YTiGe (P4/nmm): calculated and measured properties

Volume
- calculated, GAM: 21.08 Å³/atom
- calculated, SevenNet-0 (machine-learned potential): 21.2 Å³/atom
- calculated, LDA: 19.72 Å³/atom
- calculated, PBE: 21.14 Å³/atom
- calculated, HISS: 20.76 Å³/atom
- calculated, PET-OMAD-S (machine-learned potential): 20.34 Å³/atom
- calculated, PBEsol: 20.34 Å³/atom
- calculated, WC: 20.37 Å³/atom
- calculated, r2SCAN: 21 Å³/atom
- calculated, MS0: 20.98 Å³/atom
- calculated, r2SCAN+rVV10: 20.89 Å³/atom
- calculated, HSE06: 20.91 Å³/atom
- calculated, optB88-vdW: 21.11 Å³/atom
- calculated, MACE-MPA-0 (machine-learned potential): 20.9 Å³/atom
- experiment: 20.85 Å³/atom (diffraction)

Lattice constant c
- calculated, r2SCAN: 7.653 Å
- calculated, PBEsol: 7.585 Å
- experiment: 7.63 Å (diffraction)
- experiment: 7.6 Å (powder X-ray diffraction)

Lattice constant a
- calculated, PBEsol: 4.011 Å
- calculated, r2SCAN: 4.058 Å
- experiment: 4.034 Å (powder X-ray diffraction)
- experiment: 4.049 Å (diffraction)